1. (H3O)Fe(AsF6)2F (Pnma): r2SCAN+U+rVV10 magnetization M 0.00 Bohr magnetons per atom
2. Th2Co7 (R-3m): r²SCAN magnetization M 0.00 Bohr magnetons per atom
3. In3CrO6 (P21/c): r2SCAN+U magnetization M 0.00 Bohr magnetons per atom
4. Fr2RaAm2O7 (I4/mmm): r²SCAN magnetization M 0.00 Bohr magnetons per atom
5. MnIBr2 (Cm): r2SCAN+U+rVV10 magnetization M 1.00 Bohr magnetons per atom
6. Y3Ir2Ag (P4/mmm): r²SCAN magnetization M 0.00 Bohr magnetons per atom
7. Ti3Si (Cmcm): r²SCAN magnetization M 0.00 Bohr magnetons per atom
8. CuMg7O8 (P4/mmm): r²SCAN magnetization M 0.06 Bohr magnetons per atom
9. Co5Ni (Amm2): r²SCAN magnetization M 1.59 Bohr magnetons per atom
10. ScZr2Au (P4mm): r²SCAN magnetization M 0.20 Bohr magnetons per atom
11. K2FeMo2O8·2H2O (P-1): r2SCAN+U magnetization M 0.21 Bohr magnetons per atom
12. Y6Rh2Ge (Immm): r²SCAN magnetization M 0.00 Bohr magnetons per atom
13. Ti4Co7Ge6 (Im-3m): r²SCAN magnetization M 0.06 Bohr magnetons per atom
14. BaCu8Mg2V6O26 (Pm): r²SCAN magnetization M 0.00 Bohr magnetons per atom
15. Sr3ScRu2O9 (P-3m1): r²SCAN magnetization M 0.00 Bohr magnetons per atom
16. NiRhIr (C2/m): r²SCAN magnetization M 0.34 Bohr magnetons per atom
17. Ta2NiRu5B2 (P4/mbm): r²SCAN magnetization M 0.00 Bohr magnetons per atom
18. Mn2PtI8 (C2/m): r2SCAN+U+rVV10 magnetization M 0.00 Bohr magnetons per atom
19. FeCo2ZnC (C2/m): r²SCAN magnetization M 0.00 Bohr magnetons per atom
20. L10 NiPt (P4/mmm): r²SCAN magnetization M 0.65 Bohr magnetons per atom; vs measured: Ni0.5Pt0.5 (alloy, Fm-3m): saturation moment per atom = 0.22 μB (average moment per atom)
21. Li2AgPuCl6 (R3): r²SCAN magnetization M 0.50 Bohr magnetons per atom
22. NaAgNpBr6 (P-31c): r2SCAN+U magnetization M 0.00 Bohr magnetons per atom
23. K2NiCl3F (Immm): r2SCAN+U magnetization M 0.00 Bohr magnetons per atom
24. SrY4Mg5 (P4/mmm): r²SCAN magnetization M 0.03 Bohr magnetons per atom